Computed values

formula  space group  theory  volume [Å³ per atom]  experiment
orthorhombic RuTiO4  #65  SevenNet-l3i5 (machine-learned potential)  10.8  -
monoclinic Ni2Fe  #10  EAM (force field)  10.4  -
monoclinic ordered K0.8Na0.2Cl  #12  PET-OMat-S+D3(BJ) (machine-learned potential)  28.8  -
ringwoodite (magnesium orthosilicate)  -  PBE+D3(BJ)  9.4  volume 9.36 Å³/atom (diffraction)
NaLi3Nb4O12  C2  r2SCAN meta-GGA  12.1  -
orthorhombic SnPbS2  #25  r2SCAN meta-GGA  26.1  -
orthorhombic ordered PbSe0.5Te0.5  #26  CHGNet 0.3.0 (machine-learned potential)  34.0  -
ZB indium phosphide  -  PET-OMAD-S (machine-learned potential)  25.4  volume 25.41 Å³/atom (diffraction)